PBE predicts that Mn1 Nb1 Ta1 V3 (R3m) (biaxial ε_∥ = -2%, (0001) plane) has a lattice strain Δd/d_0 of the (0001) planes of 2.051 %. r2SCAN predicts that Ti3SnO8 (Immm) has an atomic volume of 11 Å3/atom. AM05 predicts that B2 Hf1 Ti1 (P21/m) (biaxial ε_∥ = -1%, (001) plane) has a computed bandgap of 0.0 eV. PBEsol gives a sheet of MnFeP2O6 a work function Φ of 6.0 eV. r2SCAN predicts that K2 Mn3 O6 Pd1 (R-3m) has a maximum local spin moment of 3.480 Bohr magnetons. PBEsol predicts that Ni3Cu3Sn2 (R3m) has an E_form of -0.1 eV/atom. PET-OMat-S (machine-learned potential) gives Ag2 Au1 Sn1 (P3m1) an atomic volume of 20 Å3/atom. PBE+U gives RbCoAs3O9 (P1) a total magnetic moment per atom of 0.2 μ_B/atom. When MgRh (Pm-3m) is measured, the volume is 14.88 Å³/atom (diffraction). vdW-DF-C09 gives CsCl-type MgRh (Pm-3m) an atomic volume of 15 Å3/atom. PBE gives AgCu2Sn (Pmm2) a D(E) averaged from about 0.2 eV below to about 0.2 eV above E_F of 0.277 states/eV per atom. GW (G0W0@PBEsol) predicts that Pb2TiSnO6 (Pmm2) (at 8 GPa) has a computed bandgap of 3.9 eV. PBE predicts that Zr2CN (Pmmm) has a ρ_calc of 6.857 g/cm3, a mean nearest-neighbour distance of 2.296 Å, an a of 3.292 Å, a cell length b of 6.591 Å, a lattice parameter c of 9.306 Å and a ⟨d⟩ from the Zr site to its 6 NNs of 2.329 Å.